Calculated properties

* monoclinic Ru<sub>4</sub>Rh<sub>3</sub>Co (Pm): PBEsol volume 13.1 Å³/atom
* trigonal BeHg<sub>2</sub>Se<sub>2</sub>Te (P3m1): MACE-MPA-0 (machine-learned potential) volume 27.8 Å³/atom
* IrLa4S2Se (#10), uniaxial strain ∥ [001]: +2.4%: PET-OMAD-S (machine-learned potential) volume 25.9 Å³/atom
* orthorhombic LaYNi<sub>2</sub>Ge<sub>4</sub> (Amm2): PBEsol volume 18.0 Å³/atom
* tetragonal ScMnGa (P4/nmm): SevenNet-l3i5 (machine-learned potential) volume 16.9 Å³/atom
* cubic perovskite LaCuO<sub>3</sub>, at a pressure of 8 GPa: r2SCAN volume 10.9 Å³/atom; vs experiment: LaCuO3 (P4/mmm) at ambient pressure: volume = 11.59 Å³/atom (diffraction)
* tetragonal UPt<sub>2</sub>Ge<sub>2</sub> (I4/mmm): PBEsol volume 17.7 Å³/atom
* hexagonal W<sub>2</sub>Mo<sub>2</sub>CrN<sub>5</sub> (P-6m2), P3m1 atomic arrangement with 18% mixed pairs: r2SCAN volume 9.8 Å³/atom
* BaSe (P63mc): optB88-vdW volume 42.7 Å³/atom; vs experiment: BaSe (Fm-3m): volume = 35.94 Å³/atom (diffraction)
* tetragonal BaTiPb<sub>2</sub>O<sub>6</sub> (P4mm): MACE-MPA-0 (machine-learned potential) volume 15.3 Å³/atom
* triclinic C<sub>24</sub>H<sub>10</sub>F<sub>24</sub>N<sub>10</sub>Rh<sub>2</sub> (P-1), at a pressure of 0.5 GPa: HSE06+D3(BJ) (remark: doubtful: the cell isn't fully relaxed) volume 11.9 Å³/atom; vs experiment: C24H10F24N10Rh2 (P-1) at ambient pressure: volume = 12.58 Å³/atom (100 K, diffraction)
* ScCu2Zn (Pm-3m): PBEsol volume 14.4 Å³/atom
* La2SiO2 (I4/mmm): PBEsol volume 21.3 Å³/atom
* rhombohedral MnInAsSe (R3m): r2SCAN (remark: not the ground state) volume 27.2 Å³/atom
* cubic ZnSe (I-43m): PBEsol volume 28.6 Å³/atom; vs experiment: ZnSe (F-43m): volume = 22.76 Å³/atom (diffraction)
* cubic WZn<sub>7</sub> (Fm-3m): PBEsol volume 14.1 Å³/atom